DFT results

With GW (G0W0@PBEsol), we obtain for CuAu-ordered InGaP2 (space group P-4m2) a calculated direct gap Eg,dir of 1.676 eV. Measurements on Ga0.5In0.5P (alloy, F-43m) find a band gap of 1.9 eV (298 K, direct, random alloy (disordered Ga/In)). With PBEsol, we obtain for In₂PF (space group P4/nmm) a mass per unit volume of 5.596 g/cm³, a mean NN distance of 2.530 angstrom, a unit-cell parameter a of 3.814 angstrom, a lattice constant c of 11.41 angstrom and an average nearest-neighbor distance at the 5-coordinate P site of 2.707 angstrom. Calculations on SnWO₅ (space group Cm) with r2SCAN yield a formation energy per atom of -1.95 eV per atom. Calculations on Ru₂Co₃Au₃ (space group P4mm) (ε_[100] = +2%, uniaxial) with PBEsol yield a V/N of 13.9 Å³ per atom. Calculations on PCl5 (space group P21/c) with PBE+D3(BJ) (remark: doubtful) yield a unit-cell parameter a of 6.359 angstrom, a b lattice parameter of 11.68 angstrom, a lattice constant c of 10.76 angstrom and an angle β between the conventional lattice vectors a and c of 119.2 °. With LDA, we obtain for cubic SrTiO₃ a calculated direct gap Eg,dir of 2.178 eV. Experiment gives it a smallest direct gap of 3.75 eV (cubic perovskite, Γ-Γ). With PBE, we obtain for HfW₃O₈ (space group C2/m) (remark: without LO-TO splitting) a highest phonon wavenumber at q = 0 (without LO–TO splitting) of 705 1/cm. With B3LYP, we obtain for ScPb2NbO6 (space group Pmm2) (-1.5% biaxial strain in the (010) plane) a calculated band gap of 3.89 eV. When unstrained ScPb2NbO6 (alloy, Pm-3m) is measured, the band gap is 3.2 eV (optical absorption edge). Calculations on EuTiO₃ (space group Pm3̄m) (pressurized to 12 GPa) with PBE yield a magnetization M of 1.39 μ_B/atom. Experimentally, EuTiO3 (I4/mcm) at ambient pressure has a saturation moment per atom of 1.386 μB (powder, in a saturating field, 1.3 K, saturation magnetisation above 1.4 T). Calculations on TaTiN₂ (space group P4/mmm) (+0.8% isotropic strain within the (001) plane) with revPBE (remark: without LO-TO splitting) yield a highest phonon wavenumber at q = 0 (without LO–TO splitting) of 513 1/cm. Calculations on vaterite CaCO₃ (Ama2 model) with PBEsol yield a V/N of 12.2 Å³ per atom. Experiment gives it a volume of 12.51 Å³/atom (293 K, diffraction). Calculations on HfZrO4 (space group P-4m2) (-0.5% uniaxial strain along [001]) with AM05 yield a calculated band gap of 4.19 eV.